Calculated properties

TiRh<sub>2</sub> in P6<sub>3</sub>/mmc / PBEsol / product of resistivity and electron mean free path along the c direction 7.783 10⁻¹⁶ Ω m²
NbOsAs in F-43m / PBEsol / formation energy -0.3 eV per atom
Cd<sub>2</sub>Zn<sub>2</sub>S<sub>3</sub>Te in P3m1, with the lattice vectors of Mg<sub>2</sub>Zn<sub>2</sub>S<sub>3</sub>Te / PBEsol / calculated energy gap 0.0 eV
Sr<sub>4</sub>La<sub>2</sub>AlInO<sub>2</sub> in I4/mmm / MACE-MPA-0 (machine-learned potential) / formation energy -1.3 eV per atom
NaCuS in P-6m2 / LDA / lowest zone-centre optic mode frequency (negative when imaginary) 139.7 cm⁻¹
LaHgSbO in P4/nmm, on the lattice of LaHgAsO / LDA / density of states N(E) averaged over approximately E<sub>F</sub> ± 0.2 eV 0.051 states/eV per atom
Nb3W2 in I4/mmm / HSE06 / V/N 17 Å³/atom
SrMg<sub>2</sub>H<sub>6</sub> in P-31m / HISS / m<sub>e</sub>* 0.49 m_e
Sc4Sb3Se in Cmmm / PBEsol / lowest zone-centre optic mode frequency (negative when imaginary) 71.65 cm⁻¹
MnSnF6 in P-1, on the lattice of CuSnF6 / r2SCAN / magnetic moment 0.6 μB per atom
CSi<sub>11</sub> in P3m1 / optB88-vdW / density of states N(E) averaged over approximately E<sub>F</sub> ± 0.4 eV 0.072 states/eV per atom
In<sub>3</sub>GaS<sub>4</sub>Te<sub>2</sub> in Cm / revTPSS / density of states N(E) averaged over approximately E<sub>F</sub> ± 0.2 eV 0.066 states/eV per atom
Sc4RhIn in P4/mmm / r2SCAN (remark: without LO-TO splitting) / top zone-centre optical mode 270 cm⁻¹
Cs<sub>2</sub>Ga<sub>2</sub>As<sub>2</sub>O in C2/m / LDA / formation energy -0.9 eV per atom
β-Si3N4 in P63/m, +1.5% biaxial strain in the (0001) plane / r2SCAN / lattice parameter along the a axis 7.720 Å / lattice parameter c 2.890 Å / calculated density 3.124 g/cm^3 / mean nearest-neighbour distance 1.744 Å / smallest first-neighbour distance of nitrogen 1.743 Å / maximum distance from N to its first-shell neighbors 1.753 Å [measured: unstrained Si3N4 (β, P63/m): a = 7.608, c = 2.91 Å, density 3170 kg/m³]
hafnium dioxide in C2/m / r2SCAN / lowest zone-centre optic mode frequency (negative when imaginary) 123.6 cm⁻¹ / mean clamped-ion dielectric constant 3.732 / static refractive index n(0) averaged over directions 1.932 [measured: HfO2 (phase not stated): electronic permittivity 4 (from refractive index squared), refractive index 1.95 (infrared)]
Ta<sub>3</sub>ZrC<sub>4</sub> in P-6m2 / r2SCAN / formation energy -0.7 eV per atom
TaPt<sub>2</sub> in Immm / TM / V/N 16 Å³/atom [measured: TaPt2 (Cmcm): volume 15.90 Å³/atom (diffraction)]
SrCa<sub>2</sub>Zn<sub>2</sub>Ga<sub>2</sub> in R-3m / optB88-vdW (remark: doubtful: it includes the strain energy of another functional's geometry) / formation energy -0.4 eV per atom
SrCaIr<sub>2</sub>Fe<sub>2</sub>Ge<sub>4</sub> in C222 / PBEsol (remark: doubtful: it relaxed to a cell whose proportions differ from the given one's by over 8%) / V/N 17 Å³/atom
Sc<sub>3</sub>Ru<sub>2</sub>Si in P4/mmm / r2SCAN / formation energy -0.7 eV per atom
Rb<sub>5</sub>NaSOTe in P4mm / r2SCAN / V/N 42 Å³/atom
TaAlW2 in Fm-3m / PBEsol / density of states N(E) averaged over approximately E<sub>F</sub> ± 0.2 eV 0.927 states/eV per atom / ⟨v<sub>F</sub>⟩ 4.331 10⁵ m/s / Voigt–Reuss–Hill shear modulus 55.29 GPa / Hill-averaged Young's modulus 153.7 GPa / stiffness matrix element C11 248.7 GPa / stiffness matrix element C12 223.1 GPa
YVS<sub>4</sub> in P-1 / r²SCAN+D3(BJ)-ATM+SOC / calculated energy gap 1.5 eV